DFT results

compound, space group, observed, functional, volume [Å³/atom]
CuMg2, Fm-3m, CuMg2 (Fddd): volume 18.22 Å³/atom (diffraction), rVV10, 21